Computed values

| compound | space group | case | method | remark | result | experimental value |
|---|---|---|---|---|---|---|
| WSSe | - | two-dimensional structure | PBE0@PBE | doubtful | electron affinity 3.49 eV | - |
| rhombohedral Al2GaInO6 | #146 | - | DFT (PBEsol) | - | computed band gap 2.88 eV | - |
| WVSeTe$_{3}$ | P3m1, no. 156 | (0001) in-plane biaxial strain of +1.2% | r2SCAN meta-GGA | - | net magnetic moment 0.16 μB/atom | - |
| Sr$_{2}$HfTiO$_{6}$ | Amm2, no. 38 | ε$_{biax}$ = -2.4% in the (001) plane, all other strains zero | DFT (PBEsol) | - | mean distance to the nearest neighbour 2.052 Å; shortest distance from O to its first shell of neighbours 1.857 Å; longest distance from O to its first shell of neighbours 2.017 Å | - |
| PdZnAl | F$\bar{4}$3m, no. 216 | - | MACE-MPA-0 (machine-learned potential) | - | formation energy -0.42 eV/atom | - |
| zinc-blende GaAs | - | - | DFT (PBEsol) | without LO-TO splitting | highest zone-center phonon frequency 263 cm-1 | highest zone-centre phonon = 269 cm⁻¹ (far-infrared ellipsometry) |
| In$_{2}$CuSn | C2/m, no. 12 | under 1.5 GPa | DFT (PBE) | - | density of states within about 0.2 eV of the Fermi level 0.382 states/eV per atom; mean Fermi velocity 11.24 10⁵ m/s | - |
| Fe$_{2}$CoPdNi$_{4}$ | C2/m, no. 12 | uniaxially strained by -0.75% along [010] | DFT (PBE) | - | density of states within about 0.2 eV of the Fermi level 0.749 states/eV per atom; spin polarisation near the Fermi level -59.29 %; largest spin moment on one atom 2.906 μB; energy relative to the unstrained cell 0.306 meV/atom; uniaxial stress, positive in tension -1.060 GPa | - |
| CrMnAs2 | Pnnm | - | DFT (PBEsol) | - | volume 15.0 Å³/atom | - |
| BiTaC$_{2}$ | P3m1, no. 156 | - | PBE+D3(BJ) | - | density of states within about 0.2 eV of the Fermi level 0.368 states/eV per atom | - |
| HfSnSi2O8 | I-4m2 | - | WC | - | hole mass (harmonic mean over directions) 2.351 m_e | - |
| Ag$_{2}$CuO$_{2}$ | R$\bar{3}$m, no. 166 | - | PET-OMat-S (machine-learned potential) | - | shear modulus (Hill average) 21.89 GPa; Young's modulus (Hill average) 61.95 GPa; elastic constant C11 173.9 GPa; elastic constant C12 94.71 GPa; elastic constant C13 93.24 GPa; elastic constant C33 180.5 GPa | - |
| CuAu$_{3}$ | Pm$\bar{3}$m, no. 221 | - | DFT (PBE) | - | longitudinal speed of sound in a polycrystal 3.211 km/s; transverse speed of sound in a polycrystal 1.282 km/s; elastic Debye temperature 169.3 K | - |
| In$_{4}$BP$_{5}$ | Cm, no. 8 | ε$_{biax}$ = +2% in the (001) plane, all other strains zero | DFT (PBE) | - | mean electron effective mass 0.27 m_e | - |
| Gd3CSb | Pm-3m | - | PET-OMat-S (machine-learned potential) | without LO-TO splitting | highest zone-center phonon frequency 339 cm-1 | - |
| Sb2Se2Te | - | sheet, -1.5% biaxial strain in its plane | DFT (PBE) | - | electron affinity 4.57 eV | - |
| YTaO$_{2}$S$_{2}$ | R$\bar{3}$m, no. 166 | - | SevenNet-0 (machine-learned potential) | - | lowest optical phonon at the zone centre (negative if imaginary) -176.5 cm⁻¹ | - |
| Mo2S3Se | - | sheet, +1% biaxial strain in its plane | DFT (PBEsol) | - | energy relative to the unstrained cell 2.686 meV/atom; mean in-plane stress, positive in tension 1.597 N/m | - |
| Pb$_{3}$CdSnS$_{5}$ | I4mm, no. 107 | - | r2SCAN meta-GGA | doubtful: the gap is so narrow that the bands may be inverted | mean electron effective mass 0.26 m_e | - |
| YGa$_{3}$N$_{4}$ | Pm$\bar{3}$m, no. 221 | - | SevenNet-0 (machine-learned potential) | - | longitudinal speed of sound in a polycrystal 7.249 km/s; transverse speed of sound in a polycrystal 3.981 km/s; elastic Debye temperature 586.7 K | - |
| GdFe$_{4}$Al$_{8}$ | I4/mmm, no. 139 | ε$_{biax}$ = -2.4% in the (001) plane, all other strains zero | r2SCAN meta-GGA | - | density of states within about 0.4 eV of the Fermi level 0.467 states/eV per atom; spin polarisation near the Fermi level -38.84 %; largest spin moment on one atom 6.960 μB | - |
| GaAlAs2 | P3m1 | +2% biaxial strain in the (0001) plane | DFT (PBEsol) | - | energy relative to the unstrained cell 8.800 meV/atom; mean in-plane stress, positive in tension 3.011 GPa | - |
| CsCl-type CsI | Pm-3m | - | PET-MAD-S 1.6+D3(BJ) (machine-learned potential) | - | volume 47.2 Å³/atom | volume = 47.62 Å³/atom (diffraction) |
| L12 HfIr$_{3}$ | - | - | WC | - | density of states within about 0.2 eV of the Fermi level 0.717 states/eV per atom; mean Fermi velocity 4.854 10⁵ m/s | - |